First-principles data

YGaSnSi [P4/mmm], +2% biaxial strain in the (110) plane by MACE-MPA-0 (machine-learned potential) → energy difference ΔE with respect to the unstrained lattice 5.539 meV atom⁻¹, mean in-plane stress σ∥ (positive = tensile) 2.049 GPa
BeCu2SnTe4 [I-4, tetragonal] by PBEsol → volume 26.4 Å³/atom
In2CdTe2 [P21/m, monoclinic] by PET-OMAD-S (machine-learned potential) → volume 29.2 Å³/atom
Fe3CoPdNi [P3m1, trigonal] by PBEsol → c44 61.88 GPa, VRH Poisson's ratio 0.341, polycrystalline longitudinal sound velocity 5.719 km s⁻¹, vt (polycrystal) 2.807 km s⁻¹, Debye temperature ΘD from the average sound velocity 413.6 K
N-niobium(V) oxide, (001)-plane biaxial strain: -3.6% by r2SCAN (remark: doubtful: the cell isn't fully relaxed) → me* 0.89 m_e; vs experiment: unstrained Nb2O5 (phase not stated): electron mass 3 m_e (density-of-states)
zinc-blende ZnO, +2.25% shear deformation between [110] and [001] by DD-RSH-CAM (remark: doubtful: differences from other cells or methods may come from unequal k-meshes, smearings or other settings) → lowest photon energy hν with α ≥ 10 μm⁻¹ 3.301 eV, R(589 nm) 11.89 %, refractive index at 589 nm 2.053; vs experiment: unstrained ZnO (zincite, P63mc): refractive index 2
chalcopyrite ZGP [I-42d, tetragonal], (110)-plane biaxial strain: -1.5% by TASK → calculated bandgap energy 1.81 eV; vs experiment: unstrained ZnGeP2 (chalcopyrite, I-42d): band gap 2.2 eV (298 K)
PtBi2 [C2/m] by PBEsol → Debye temperature ΘD from the average sound velocity 150.0 K; vs experiment: PtBi2 (cubic beta phase, Pa-3): Debye temperature 199 K (single crystal, calorimetric, relaxation calorimetry)
BaScSnF [P4/nmm] by r2SCAN → volume 27.7 Å³/atom
Hf5MoRu4 [P4/mmm] by optB88-vdW → heat of formation -0.66 eV per atom
CrPt2Al [P4/mmm, tetragonal] by v2-sregTM → net magnetization 0.00 μB per atom
CoTi3Cu4 [P4mm, tetragonal], +5.4% shear deformation between [110] and [001] by PBEsol → DOS within ~0.2 eV of EF 1.030 states/eV per atom, energy difference ΔE with respect to the unstrained lattice 8.494 meV atom⁻¹, τ 3.970 GPa